Computed values

Compound  Space group  System  experimental value  Method  Remark  Result
ScCu2Ag3  Imm2  -  -  MS-PBEl  doubtful: it includes the strain energy of another functional's geometry  E_form -0.14 eV atom⁻¹
Na2LiRhCl6  R3  point defect Rh_Na (q = 0) (site 2 of 2), 30-atom cell, μi = μi(pure element)  -  r2SCAN+D3(BJ)-ATM  doubtful: it includes the strain energy of another functional's geometry  formation energy E_f 4.30 eV
Cd5Hg3Se4Te4  Pm  P substituting for Te (site 1 of 4), 1 in 8  -  HSE06 hybrid DFT  -  calculated maximum bandgap in the neighbourhood of the Fermi energy 0.474 eV; calculated energy gap between occupied and unoccupied states 0.000 eV
Ti4InBiN2  P-6m2  -  -  r2SCAN meta-GGA  -  E_form -1.06 eV atom⁻¹
CaMg4Ir  Pmma  neutral Ir-on-Mg antisite (site 1 of 3), 24-atom cell  -  r2SCAN+rVV10  -  DOS within ~0.4 eV of EF 0.510 states/eV per atom
NbRuCu  I4mm  -  -  PBEsol+DMFT  -  largest long-lived d-shell local moment in the paramagnetic state 0.132 Bohr magnetons; max. instantaneous d moment 1.708 Bohr magnetons; mass enhancement m*/m 1.158
Rh3Al  P4/mbm  Ag substituting for Rh (12-fold site), 1 in 24  -  DFT-LDA  -  DOS within ~0.4 eV of EF 0.859 states/eV per atom
HfMoAs  P-62m  -  -  DFT (PBEsol)  without LO-TO splitting  top zone-centre optical mode 303 cm^-1
VWB4  Pmmm  -  -  DFT (PBEsol)  -  DOS within ~0.4 eV of EF 0.468 states/eV per atom; mixing energy relative to VB2 and WB2 in the P6/mmm structure -7.961 meV atom⁻¹
SnSi13  Imm2  point defect As_Si (site 1 of 7), 1-in-26 replacement  -  r2SCAN+SOC  -  calculated energy gap between occupied and unoccupied states 0.000 eV
Ni5Al  Pmmn  (001) surface, 9.9 Å film  -  DFT-LDA  -  WF 4.26 eV
Zr8C3N4O  R-3m  point defect Si_C, 1-in-6 replacement  -  r2SCAN meta-GGA  -  cell parameter a 6.625 angstrom; c-axis lattice parameter 16.21 angstrom; average distance from the dopant site to its 6 nearest neighbors 2.469 angstrom; ΔV/V (per-atom volumes) 3.166 %
SrCuMnTe3  P21/m  (0 0 1) surface, film 9.0 angstroms in thickness  -  r2SCAN meta-GGA  -  WF 5.20 eV
PbI2  -  sheet  -  DFT (PBEsol)  -  ionisation energy 6.34 eV
Ba4SrAu2O8  I4/mmm  -  -  r2SCAN meta-GGA  -  effective mass of electrons 0.63 m_e
Nb3Ag2  I4/mmm  (110) surface, 4.7 Å film  -  r2SCAN meta-GGA  -  WF 4.33 eV
tialite (aluminium titanate)  -  point defect B_Al, 1-in-12 replacement  -  DFT (PBEsol)  doubtful: the cell isn't fully relaxed  calculated maximum bandgap in the neighbourhood of the Fermi energy 3.021 eV; calculated energy gap between occupied and unoccupied states 3.021 eV
Ta3PbS6  P63/mcm  -  -  HSE12s  -  DOS within ~0.4 eV of EF 0.253 states/eV per atom
Sc2Ag2Al  Cmmm  -  -  PET-OMat-S (machine-learned potential)  -  softest optical mode frequency at q = 0 (negative if unstable) 60.42 cm^-1
epsilon-molybdic oxide  -  point defect Cd_Mo, 1-in-8 replacement  undoped MoO3 (orthorhombic alpha-MoO3, Pnma): band gap 3.2 eV  rMS-RPBEl  -  calculated maximum bandgap in the neighbourhood of the Fermi energy 0.895 eV; calculated energy gap between occupied and unoccupied states 0.723 eV
MnGaGe  I4/mmm  (0 0 1) surface, film 11.5 angstroms in thickness  -  HSE06 hybrid DFT  doubtful  WF 4.90 eV
Ba2MgAg2  P4/mbm  point defect Li_Mg, 1-in-6 replacement  -  DFT (PBEsol)  -  DOS within ~0.4 eV of EF 0.704 states/eV per atom
Ag3Al5  P3m1  -  -  SevenNet-0 (machine-learned potential)  -  E_form -0.03 eV atom⁻¹
PtCu4  I4/m  (0 0 1) surface, film 5.5 angstroms in thickness  -  DFT (PBEsol)  -  DOS within ~0.2 eV of EF 0.369 states/eV per atom
Sc8BiSb3S4  Fmm2  -  -  PET-OMAD-S (machine-learned potential)  -  Hill-averaged shear modulus GH 44.77 GPa; VRH Young's modulus 112.0 GPa; ω_max(Γ) of the simulation cell 285.4 cm^-1; mixing energy relative to Sc2SbS and Sc2BiS in the Pmmn structure 1.862 meV atom⁻¹; νH 0.251; longitudinal sound speed in the polycrystalline material 5.093 km s⁻¹
HfNb2VN4  P3m1  -  -  DFT (PBEsol)  without LO-TO splitting  top zone-centre optical mode 673 cm^-1
RuRh2Pd  R-3m  (11-20) surface, film 6.7 angstroms in thickness  -  HSE12  -  calculated VBM–CBM gap 0.00 eV
SrRuAgP  P4/nmm  -  -  DFT (PBEsol)  -  volume per atom 21.2 Å3/atom
PdNiCu  I4mm  (1 1 0) surface, film 5.6 angstroms in thickness  -  vdW-DF-cx  -  DOS within ~0.2 eV of EF 1.596 states/eV per atom; spin polarisation in the vicinity of the Fermi level -74.77 %; maximum local spin moment 0.717 Bohr magnetons
VMoNi14  Imm2  -  -  SevenNet-l3i5 (machine-learned potential)  -  Hill-averaged shear modulus GH 67.41 GPa; VRH Young's modulus 183.5 GPa; ω_max(Γ) of the simulation cell 294.2 cm^-1; mixing energy relative to VNi7 and MoNi7 in the P-6m2 structure 0.952 meV atom⁻¹; νH 0.361; longitudinal sound speed in the polycrystalline material 5.839 km s⁻¹
Co4ZnGa3  R-3m  -  -  HSE06 hybrid DFT  doubtful: it includes the strain energy of another functional's geometry  E_form -0.02 eV atom⁻¹
CeNiSi4  Cmcm  -  -  DFT-LDA  doubtful: the average over energy may be far from the value at the Fermi level itself, and can even change the other way  DOS within ~0.4 eV of EF 0.780 states/eV per atom